Calculated properties

Crystal	Space group	Case	Method	Remark	Result	lab value
double perovskite Ba2NiMoO6	Fm-3m	-	PBE	-	calculated band gap 0.91 eV	-
trigonal NaLiS$_{2}$	P3m1, trigonal	-	LDA	doubtful: it includes the strain energy of another functional's geometry	energy of formation -1.02 eV per atom	-
InAlO3	R32	-2.4% biaxial strain in the (10-10) plane	PBE	-	mean electron mass 0.26 electron masses	-
K2Te	Fm-3m	-	LDA	-	volume 41.0 Å³ per atom	volume = 45.15 Å³/atom (diffraction)
orthorhombic WPtPd	Imm2, orthorhombic	(001) plane strained biaxially by -3.6%	PET-OMAD-S (machine-learned potential)	-	volume 14.2 Å³ per atom	-
Ti4CN3	Cmmm	-1% biaxial strain in the (001) plane	PBEsol	-	volume 9.3 Å³ per atom	-
orthorhombic Ti$_{2}$WVO$_{8}$	Cmmm, orthorhombic	-	WC	not the ground state	net moment 0.23 μB per atom	-
Nb5O12	C2	+0.8% biaxial strain in the (100) plane	MACE-MPA-0 (machine-learned potential)	doubtful: it relaxed to a cell whose proportions differ from the given one's by over 8%	volume 17.1 Å³ per atom	-